| Compound | Symmetry | Case | Theory | Remark | Result | experiment |
|---|---|---|---|---|---|---|
| Ge5Si | Imm2 | (100) surface, 6.1 Å film, hydrogen-capped | PBE0@PBE | - | E_vac − E_CBM 2.74 eV | - |
| MnTaGe4 | No. 12 | - | DFT (LDA) | - | ΔHf -0.11 eV/atom | - |
| rutile-type CaBr2 | - | - | DFT (PBE) | - | ΔHf -2.14 eV/atom | CaBr2 (Pnnm): formation enthalpy -682.8 kJ/mol |
| TlCsBr3 | No. 221 | - | MACE-MPA-0 (machine-learned potential) | - | ΔHf -1.27 eV/atom | - |
| AlCu3 | No. 123 | neutral antisite Cu on the Al sublattice (Cu_Al), 32-atom cell, Al-rich | DFT (PBE) | - | defect formation enthalpy ΔHf 0.95 eV | - |
| ordered Mg0.5Cd0.5S | No. 8 | - | PET-OMAD-S (machine-learned potential) | - | volume 23.6 Å³ per atom | - |
| NbLiO2 | No. 194 | neutral Nb-site vacancy (V_Nb), 32-atom cell | DFT (r2SCAN) | doubtful: the moment doesn't fit the electron count, so bands are partly filled on this k-mesh | total spin moment per cell 1.122 Bohr magnetons; highest spin magnetic moment among all atomic sites 0.243 Bohr magnetons | - |
| (100)-oriented ZrGeO4 surface | No. 119 | 5.8 Å film | HSEsol | - | calculated band gap Eg 4.08 eV | - |
| (11-20)-oriented CuRhCs4C4 surface | No. 164 | 11.2 Å film | DFT (PBEsol) | - | nearest-neighbor distance averaged over all atoms 2.122 Å; separation of the film's two opposite outermost atomic planes 8.822 Å; closest atom–atom distance 1.277 Å | - |
| MnP2SnS6 | - | free-standing 2D crystal | hybrid DFT (HSE06) | - | valence band maximum below the vacuum level 5.91 eV | - |
| (100)-oriented t-HfO2 surface | - | 3.6 Å film | PBE0@PBE | - | E_vac − E_CBM 1.31 eV | HfO2 (phase not stated): electron affinity 2.5 eV |
| ZnTe | No. 186 | - | HSE06@PBE | - | calculated band gap Eg 2.27 eV | ZnTe (F-43m): band gap 2.26 eV (bulk) |
| Zn2MgS3 | No. 8 | - | r2SCAN+D3(BJ)-ATM | - | calculated widest gap in the density of states around EF 2.798 eV; calculated E_LUMO − E_HOMO 2.798 eV | - |
| NiPt | P-6m2 | (11-20) surface, 5.4 Å film | PET-OMat-S (machine-learned potential) | - | γ_surf 2.14 J m-2 | - |
| ZrMnAuIn | P4mm | - | DFT (PBE) | - | magnetization M 0.73 μB/atom | - |
| TiVO3 | R3c | - | DFT (r2SCAN) | not the ground state | highest spin magnetic moment among all atomic sites 2.295 Bohr magnetons | - |
| MoZrN2 | No. 187 | O-on-N substitution (O_N), 1 in 18 | DFT (PBE) | - | DOS within ~0.4 eV of EF 0.522 states/eV per atom | - |
| (100)-oriented NbTiO4 surface | No. 119 | 7.8 Å film | DFT (PBEsol) | - | electron work function 3.87 eV | - |
| hcp Lu | - | - | DFT (PBE) | - | volume 29.2 Å³ per atom | volume 29.69 Å³/atom (diffraction) |
| Au3Bi | Pmmn | (100) surface, 9.3 Å film | RPBE | doubtful: it includes the strain energy of another functional's geometry | γ_surf 0.45 J m-2 | - |
| (010)-oriented VHfSi4 surface | No. 38 | 5.4 Å film | SevenNet-l3i5 (machine-learned potential) | - | γ_surf 2.00 J m-2 | - |
| Ge2Si3 | C2/m | (001) surface, 10.6 Å film, hydrogen-capped | DFT (PBE) | - | E_vac − E_CBM 3.66 eV | - |
| (010)-oriented Ta2O5 surface | No. 59 | 19.7 Å film | DFT (LDA) | - | E_vac − E_CBM 4.88 eV | Ta2O5 (phase not stated): electron affinity 3.3 eV |
| ordered Ge0.5Si2.5N4 | No. 6 | - | DFT (PBE) | - | cell parameter a 7.718 Å; cell length b 2.955 Å; c-axis length 7.741 Å | - |